Calculations on V2Se5 (space group #65) with GGA-PBE (remark: doubtful: it includes the strain energy of another functional's geometry) yield a relative energy vs. the I4/mmm polymorph of -85.98 meV atom⁻¹.

Calculations on Zn2MgO3 (space group #36) (+1.6% uniaxial strain along [010], other dimensions held) with GLLB-SC yield a theoretical direct gap Eg,dir of 3.215 eV. Experimentally, Zn2MgO3 (alloy, P63mc) has a band gap of 3.99 eV (film, optical transmission).

With GGA-PBE, we obtain for InGaAl2O6 (space group R3) (-1% biaxial strain in the (10-10) plane) an electron band mass of 0.28 mₑ.

Calculations on Ni8CoFe3 (space group #10) with GGA-PBE yield an E_form of -0.08 eV atom⁻¹.

With PET-OMat-S (machine-learned potential), we obtain for AlGa2As3 (space group #9) a Hill shear modulus of 39.38 GPa, an isotropic Young's modulus in the Voigt–Reuss–Hill (VRH) scheme of 97.46 GPa, a maximum zone-centre vibrational frequency of the computational cell of 340.6 1/cm and an energy relative to the Imm2 ordering of 0.052 meV atom⁻¹.

With r²SCAN, we obtain for AlScN2 (space group #156) (+1.5% biaxial strain in the (0001) plane) an elastic strain energy of 3.951 meV atom⁻¹ and a mean biaxial stress (tension positive) of 3.173 GPa.

With PET-OMAD-S (machine-learned potential), we obtain for Mg3Ag13 (space group P4mm) a Hill shear modulus of 38.49 GPa, an isotropic Young's modulus in the Voigt–Reuss–Hill (VRH) scheme of 101.7 GPa, an elastic stiffness c11 of 128.3 GPa, an elastic stiffness c12 of 76.11 GPa, an elastic stiffness c13 of 78.50 GPa and an elastic stiffness c33 of 128.5 GPa.

Calculations on NbTaO5 (space group #6) with DFT-LDA (remark: doubtful) yield a theoretical band gap Eg of 2.05 eV.

Calculations on RuCaBaO4 (space group #107) (-3% biaxial strain in the (001) plane) with AM05 yield a theoretical band gap Eg of 0.00 eV.

With PBE+D3(BJ), we obtain for In3GaS4 (space group Cm) an electron band mass of 0.16 mₑ.

Calculations on ZrCs2BrI5 (space group #107) with DFT-LDA yield a hole eff. mass (directional harmonic avg.) of 0.588 mₑ.

With GGA-PBE, we obtain for murdochite-type MnMg6O8 an E_form of -2.54 eV atom⁻¹.

With GGA-PBEsol, we obtain for Ru6La2SiGe3 (space group #187) (-1.2% biaxial strain in the (0001) plane) a DOS near EF (about ±0.4 eV) of 0.887 states/eV per atom and a mean biaxial stress (tension positive) of -3.534 GPa.

Calculations on PtTiSi (space group #62) with GGA-PBE yield an average volume per atom of 15.0 A^3/atom.

Calculations on ZnCo4Ge3 (space group #146) with MACE-MPA-0 (machine-learned potential) yield an elastic stiffness c44 of 74.72 GPa, an isotropic Poisson ratio (VRH) of 0.291, a polycrystalline longitudinal sound velocity of 5.603 km/s, a vt (polycrystal) of 3.043 km/s and a Debye temperature (elastic) of 436.3 K.

With PET-MAD-S 1.6 (machine-learned potential), we obtain for SnSi4C5 (space group #82) an E_form of -0.08 eV atom⁻¹.